Computed values

Compound	Space group	System	Method	Volume [Å³/atom]	experimental value
orthorhombic GaAl2P3	Imm2, no. 44	under uniaxial strain of +1% in the [100] direction	DFT-PBEsol	20.5	-
Pb3Zn2Se2Te3	R3m	-	DFT-HSE06	35.6	-
B1 lead selenide	-	external pressure of 4 GPa	PET-MAD-S 1.6 (machine-learned potential)	27.5	PbSe (Fm-3m) at ambient pressure: volume = 28.45 Å³/atom (120 K, diffraction)
β-WB	Cmcm	+1% uniaxial strain along [001]	DFT-r2SCAN	10.4	unstrained WB (I41/amd): volume = 10.27 Å³/atom (diffraction)
tetragonal Ti4RuAg	P4/mmm, no. 123	-	DFT (LDA)	15.3	-
rhombohedral MgSnGe2O6	R3, no. 146	-	rVV10	13.4	-
orthorhombic Ti2TaMo3	Cmmm, no. 65	under uniaxial strain of -1% in the [100] direction	DFT (LDA)	15.3	-
Ba2SiO4	I4/mmm	-	DFT-r2SCAN	14.0	Ba2SiO4 (Pnma): volume = 15.84 Å³/atom (diffraction)
rhombohedral Cd4MgS4Se	R3m, no. 160	-	DFT-HSE06	25.6	-
tetragonal Ni5GeGa	P4/mmm, no. 123	-	AM05	11.9	-
Ga2IBr3	Cm	-	PET-OMat-S+D3(BJ) (machine-learned potential)	35.3	-
Rh2PdAuNi4Ge4	I4mm	+1.6% biaxial strain in the (001) plane	r2SCAN+SOC	13.7	-
tetragonal MgPt5P	P4/mmm, no. 123	-	DFT-HSE06	15.1	-
monoclinic Li2BaCdSb2	C2/m, no. 12	-	PET-OMAD-S+D3(BJ) (machine-learned potential)	23.6	-
LiIO3	P63	-	DFT-r2SCAN	13.2	volume = 13.44 Å³/atom (diffraction)
tetragonal SrAgAl6	P4/mmm, no. 123	-	r2SCAN+SOC	20.7	-
monoclinic CuHg2GaTeS3	Cm, no. 8	-	DFT-PBEsol	23.6	-
rhombohedral Mg2SeTe	R-3m, no. 166	under uniaxial strain of +1% in the [1-100] direction	DFT-r2SCAN	23.4	-
LaIr2Al2B	P4/mmm	-	MACE-MPA-0 (machine-learned potential)	17.0	-
monoclinic Sr4CdCuP2As2	Pm, no. 6	-	DFT-r2SCAN	28.3	-
orthorhombic Cd2HgZnSe3S	Pmm2, no. 25	(001)-plane biaxial strain: -1.2%	SCAN+rVV10	25.7	-
AuAgIn4	P4/mmm	-	DFT-r2SCAN	23.8	-
orthorhombic Ti2MoAl5	Pmmm, no. 47	-	SCAN	15.5	-
trigonal Ta3Nb3CN2	P3m1, no. 156	-	BLYP	14.3	-